Calculated properties

1. ordered Cu₃Sn₀.₅Ge₀.₅ (Pmm2): DFT-PBEsol theoretical density 9.092 g cm⁻³, mean nearest-neighbor separation 2.578 Å, lattice parameter a 4.202 Å, cell length b 5.438 Å, unit-cell edge length c 4.576 Å, ⟨d⟩ from the Ge site to its 12 NNs 2.620 Å
2. rock-salt calcium sulfide (Fm3̄m), +0.75% biaxial strain in the (001) plane: DFT-PBE theoretical density 2.546 g cm⁻³, mean nearest-neighbor separation 2.846 Å, shortest Ca–X distance (X in the first shell) 2.846 Å, longest Ca bond length in the first coordination shell 2.875 Å, ε⊥ (normal to the (001) plane) -0.281 %; vs experiment: unstrained CaS (rock salt, Fm-3m): density 2.602 g/cm³ (298 K, X-ray density)
3. In2Te3 (Cc): DFT (LDA) theoretical density 6.048 g cm⁻³, mean nearest-neighbor separation 2.752 Å, lattice parameter a 12.79 Å, cell length b 7.419 Å, unit-cell edge length c 8.233 Å, interaxial angle β in the conventional cell 120.6 degrees; vs experiment: In2Te3 (fcc, F-43m): density 5.78 g/cm³
4. Mn₃PdN (P4̄m2): DFT-PBE theoretical density 7.804 g cm⁻³, mean nearest-neighbor separation 2.110 Å, lattice parameter a 3.950 Å, unit-cell edge length c 3.891 Å, ⟨d⟩ from the Pd site to its 12 NNs 2.780 Å
5. Be₃Hg₂ZnTe₆ (P3m1): DFT-PBE theoretical density 6.196 g cm⁻³, mean nearest-neighbor separation 2.558 Å, lattice parameter a 4.261 Å, unit-cell edge length c 21.47 Å, ⟨d⟩ from the Be site to its 4 NNs 2.539 Å
6. Na2Ba6TaBiO12 (R-3): DFT (LDA) theoretical density 6.696 g cm⁻³, mean nearest-neighbor separation 2.240 Å, lattice parameter a 10.23 Å, unit-cell edge length c 11.91 Å, ⟨d⟩ from the Ta site to its 6 NNs 2.005 Å
7. tungsten diarsenide (C2/m): DFT-PBE theoretical density 10.65 g cm⁻³, mean nearest-neighbor separation 2.569 Å, lattice parameter a 9.170 Å, cell length b 3.354 Å, unit-cell edge length c 7.751 Å, interaxial angle β in the conventional cell 119.2 degrees; vs experiment: a = 9.085, b = 3.318, c = 7.69 Å (powder, X-ray diffraction, on the paper's own axes)
8. HfTaNb5N7 (Cm): DFT-PBEsol theoretical density 10.26 g cm⁻³, mean nearest-neighbor separation 2.163 Å, lattice parameter a 13.55 Å, cell length b 3.101 Å, unit-cell edge length c 7.672 Å, interaxial angle β in the conventional cell 112.2 degrees
9. RuTiS4 (Cmmm): DFT-PBEsol theoretical density 4.268 g cm⁻³, mean nearest-neighbor separation 2.328 Å, lattice parameter a 7.835 Å, cell length b 7.891 Å, unit-cell edge length c 3.488 Å, ⟨d⟩ from the Ti site to its 6 NNs 2.381 Å
10. LuGaAl₂O₆ (R3): DFT-PBE theoretical density 6.363 g cm⁻³, mean nearest-neighbor separation 1.937 Å, lattice parameter a 5.081 Å, unit-cell edge length c 13.82 Å, ⟨d⟩ from the Lu site to its 6 NNs 2.244 Å
11. ordered Hf₀.₅Zr₀.₅C (P4/mmm): DFT-r2SCAN theoretical density 9.558 g cm⁻³, mean nearest-neighbor separation 2.337 Å, lattice parameter a 3.304 Å, unit-cell edge length c 4.674 Å, ⟨d⟩ from the Zr site to its 6 NNs 2.337 Å
12. lutetium tantalate (I4̄m2): DFT-PBEsol theoretical density 8.320 g cm⁻³, mean nearest-neighbor separation 2.002 Å, lattice parameter a 3.968 Å, unit-cell edge length c 10.64 Å, ⟨d⟩ from the Lu site to its 6 NNs 2.187 Å; vs experiment: LuTaO4 (phase not stated): density 9.75 g/cm³
13. AgBi₂ (R3̄m): DFT-PBE theoretical density 10.59 g cm⁻³, mean nearest-neighbor separation 3.105 Å, lattice parameter a 3.464 Å, unit-cell edge length c 23.82 Å, ⟨d⟩ from the Bi site to its 12 NNs 3.449 Å
14. ordered CdSe₀.₅Te₀.₅ (P3m1): DFT-PBE theoretical density 5.416 g cm⁻³, mean nearest-neighbor separation 2.734 Å, lattice parameter a 4.536 Å, unit-cell edge length c 7.424 Å, shortest Cd–X distance (X any atom) 2.686 Å
15. ordered ZrSe₀.₂₅Te₁.₇₅ (P3m1): rev-vdW-DF2 theoretical density 6.204 g cm⁻³, mean nearest-neighbor separation 2.885 Å, lattice parameter a 3.879 Å, unit-cell edge length c 27.47 Å, ⟨d⟩ from the Zr site to its 6 NNs 2.896 Å
16. rock-salt titanium nitride, +1% uniaxial strain along [001]: DFT-PBE theoretical density 5.329 g cm⁻³, mean nearest-neighbor separation 2.120 Å, shortest N–X distance (X in the first shell) 2.120 Å, longest N bond length in the first coordination shell 2.145 Å, average strain perpendicular to the loading direction -0.177 %; vs experiment: unstrained TiN (osbornite (halite group), Fm-3m): density 5.25 g/cm³
17. Pb2GeSiO8 (P3m1): DFT-PBEsol theoretical density 3.616 g cm⁻³, mean nearest-neighbor separation 1.800 Å, lattice parameter a 5.659 Å, unit-cell edge length c 10.65 Å, ⟨d⟩ from the Pb site to its 4 NNs 2.004 Å
18. Fe₂Mn₃Ni₃ (Pmmm): DFT-PBEsol (remark: doubtful) theoretical density 8.751 g cm⁻³, mean nearest-neighbor separation 2.466 Å, lattice parameter a 3.479 Å, cell length b 3.501 Å, unit-cell edge length c 7.051 Å, ⟨d⟩ from the Mn site to its 12 NNs 2.475 Å
19. Rb₂BiCuCl₆ (Fm3̄m): DFT-PBEsol theoretical density 3.996 g cm⁻³, mean nearest-neighbor separation 2.709 Å, lattice parameter a 10.29 Å, ⟨d⟩ from the Bi site to its 6 NNs 2.703 Å
20. ordered Mg₀.₅Zn₀.₅O (P3m1), P3m1 order with 17% unlike pairs: DFT-PBEsol theoretical density 4.258 g cm⁻³, mean nearest-neighbor separation 1.973 Å, lattice parameter a 3.263 Å, unit-cell edge length c 15.44 Å
21. ReFePt₂ (Pmmm): DFT-PBE (remark: not the ground state) theoretical density 18.13 g cm⁻³, mean nearest-neighbor separation 2.686 Å, lattice parameter a 2.727 Å, cell length b 3.952 Å, unit-cell edge length c 5.375 Å, ⟨d⟩ from the Re site to its 12 NNs 2.736 Å
22. Ta (Im-3m): DFT-PBE theoretical density 16.43 g cm⁻³, mean nearest-neighbor separation 2.875 Å, lattice parameter a 3.320 Å, ⟨d⟩ from the Ta site to its 8 NNs 2.875 Å; vs experiment: density 16.69 g/cm³ (bcc, 293 K), a = 3.303 Å (bcc, bulk)
23. SnSrHf₂O₆ (P4/mmm): DFT-PBEsol theoretical density 7.971 g cm⁻³, mean nearest-neighbor separation 2.214 Å, lattice parameter a 4.094 Å, unit-cell edge length c 8.193 Å, ⟨d⟩ from the Sn site to its 12 NNs 2.915 Å
24. Hg6PAs (P-6m2): PBE+D3(BJ) theoretical density 12.19 g cm⁻³, mean nearest-neighbor separation 2.968 Å, lattice parameter a 5.977 Å, unit-cell edge length c 5.767 Å, ⟨d⟩ from the As site to its 6 NNs 2.988 Å